DFT results

tetragonal LaRhSi3 [I4mm], Vac(La)^0 defect, 25-atom supercell, referenced to the pure elements | SCAN (remark: doubtful: it includes the strain energy of another functional's geometry) | E_f: 4.81 eV
tetragonal Th2NBiO [I-4m2] | r2SCAN meta-GGA | a-axis length: 4.085 Å | cell parameter along the c axis: 13.03 Å | calculated density: 10.74 g/cm^3 | average nearest-neighbor distance ⟨dNN⟩: 2.608 Å | average distance d_avg from O to the 4 nearest atoms: 2.375 Å
orthorhombic Sr2LaF8 [Immm] | vdW-DF3-opt2 (remark: doubtful: it includes the strain energy of another functional's geometry) | ΔHf: -3.76 eV atom⁻¹
rhombohedral SrZnO2 [R-3m] | MACE-MPA-0+D3(BJ) (machine-learned potential) | volume per atom: 18.9 A^3/atom [measured: SrZnO2 (Pnma): volume 13.90 Å³/atom (diffraction)]
cubic TaO [Pm-3m] | DFT (PBEsol) | ΔHf: -2.07 eV atom⁻¹
orthorhombic Ba2La2Co4O11 [Pmmm], Vac(Ba)^0 defect, 38-atom supercell, referenced to the pure elements | r2SCAN meta-GGA (remark: doubtful) | E_f: 6.97 eV
W [Im-3m], Ta substituting for W, 1 in 32 | AM05 | DOS near EF (about ±0.4 eV): 0.492 states/eV per atom
K2CdSnS4 [I-4], (100) surface, 14.5 Å film | DFT-LDA | electron affinity: 3.81 eV
tetragonal AgAlSiSe4 [I-4] | DFT-LDA | harmonic average of the effective mass of holes over crystal directions: 0.854 m_e
rhombohedral KIrS2(11-20) surface [R-3m], 7.4-Å-thick slab | HSE06 hybrid DFT | electron affinity: 2.73 eV
tetragonal Zr3In2Al [P4/mmm], Al(Zr)^0 defect (next to 8 In and 4 Zr), 24-atom simulation cell | DFT (PBEsol) | DOS near EF (about ±0.4 eV): 0.619 states/eV per atom
cubic Zn5Pb3Si4 [P-43m] | r2SCAN meta-GGA | calculated E_gap: 0.00 eV
monoclinic YTiSi2O7 [C2], H(O) defect (site 2 of 4), 14.3% H doping | mBJ | net μ_spin per cell: 2 μB | highest spin magnetic moment among all atomic sites: 1.672 μB
monoclinic Pt4Cu3Al [C2/m], Au(Pt) defect, 1/16 substitution | optPBE-vdW | DOS near EF (about ±0.4 eV): 0.400 states/eV per atom
Ni3AlZn2Ga [C2/m] | MACE-MPA-0 (machine-learned potential) | bulk modulus B0: 126 GPa
CoPtPdNi [I-4m2], neutral Co vacancy, 32-atom cell | DFT (PBEsol) | DOS near EF (about ±0.4 eV): 1.354 states/eV per atom | degree of spin polarisation around EF: -48.81 % | net μ_spin per cell: 24.15 μB | highest spin magnetic moment among all atomic sites: 1.975 μB
CuCoS2, film, in (11-20) orientation,, ~12 Å thick, indexed on the ordered crystal's axes | DFT (PBEsol) (remark: doubtful: the gap is so narrow that the bands may be crossed or inverted) | calculated E_gap: 0.07 eV
CdZn5S5Se [Cm], neutral Zn vacancy (site 4 of 5), 36-atom cell, from the pure elements | rVV10 (remark: doubtful: it includes the strain energy of another functional's geometry) | E_f: 3.78 eV
triclinic La4SiP2Se [P-1] | optPBE-vdW | DOS near EF (about ±0.4 eV): 0.362 states/eV per atom
monoclinic SrCa4Ag2 [P21/m] | DFT-LDA | DOS near EF (about ±0.4 eV): 0.873 states/eV per atom
tetragonal BaCu2O2 [I41/amd], Y(Ba) defect, 1/6 substitution | PET-OMat-S (machine-learned potential) | substitution energy E_sub: -0.85 eV
L12 Ni3Ge [Pm-3m], (311) surface, 4.3 Å film | DFT (PBEsol) | WF: 4.83 eV
monoclinic TaW3S2Se6 [Pm], I(Se) defect (site 5 of 6), 1/12 substitution | rVV10 | substitution energy E_sub: 1.21 eV
tetragonal CdAs2 [I4122], Mo(Cd) defect, 1/16 substitution | HSE06 hybrid DFT (remark: doubtful: the run may have ended in a false, metastable or unconverged electronic or spin state) | calculated maximum bandgap in the neighbourhood of the Fermi energy: 0.915 eV | calculated E_gap (HOMO-LUMO): 0.915 eV | net μ_spin per cell: 2 μB | highest spin magnetic moment among all atomic sites: 1.911 μB [measured: undoped CdAs2 (I4122): band gap 1.0 eV (298 K)]
rhombohedral Ca3La2 [R-3m] | r2SCAN meta-GGA | DOS near EF (about ±0.4 eV): 1.274 states/eV per atom
trigonal SrRu2O6 [P-31m], Ni(Ru) defect, 1/6 substitution | revM11 (remark: doubtful) | calculated maximum bandgap in the neighbourhood of the Fermi energy: 5.221 eV | calculated E_gap (HOMO-LUMO): 5.221 eV [measured: undoped SrRu2O6 (P-31m): band gap 0.4 eV (single crystal, 10 K, Ru L3 RIXS)]
rhombohedral NaLuSe2(11-20) surface [R-3m], 10.0-Å-thick slab | DFT (PBEsol) | electron affinity: 3.10 eV
Cd4S3Se [P-4m2], neutral Cd vacancy (next to 2 S and 2 Se), 32-atom cell | DFT-LDA (remark: doubtful: the moment doesn't fit the electron count, so bands are partly filled on this k-mesh) | net μ_spin per cell: 0.571 μB | highest spin magnetic moment among all atomic sites: 0.080 μB
orthorhombic Cu2ZnGeS4 [Fmm2] | DFT-LDA | calculated E_gap: 0.36 eV [measured: Cu2ZnGeS4 (orthorhombic, Pmn21): band gap 2.04 eV]
orthorhombic BaMo2F8 [Immm], Vac(F)^0 defect (site 1 of 3), 33-atom supercell, referenced to the pure elements | r2SCAN meta-GGA (remark: not the ground state) | E_f: 5.62 eV
Ag2InGaSe2Te2 [C2] | HSE06 hybrid DFT | calculated maximum bandgap in the neighbourhood of the Fermi energy: 1.166 eV | calculated E_gap (HOMO-LUMO): 1.166 eV
monoclinic ordered GaAs0.5Sb0.5(100) surface [P21], 11.4-Å-thick slab | v2-sregTM | DOS near EF (about ±0.2 eV): 0.217 states/eV per atom